r²SCAN run on TiWB4 (space group Immm) finished: volume = 8.6 Å³ per atom
r²SCAN run on tantalum oxyphosphate (TaO(PO4)) (space group Cc) finished: crystal density = 5.45 g/cm^3, signed distance to the hull of all other phases (positive above) = 20 meV per atom, atomisation energy per atom = 6.44 eV per atom
r2SCAN+rVV10 run on cesium hafnium iodide (Cs2HfI6) (space group P-3m1) finished: volume = 43.0 Å³ per atom [measured: Cs2HfI6 (Fm-3m): volume = 43.46 Å³/atom (diffraction)]
r²SCAN run on NbSb2 (space group C2/m) finished: net spin moment = 0.00 Bohr magnetons per atom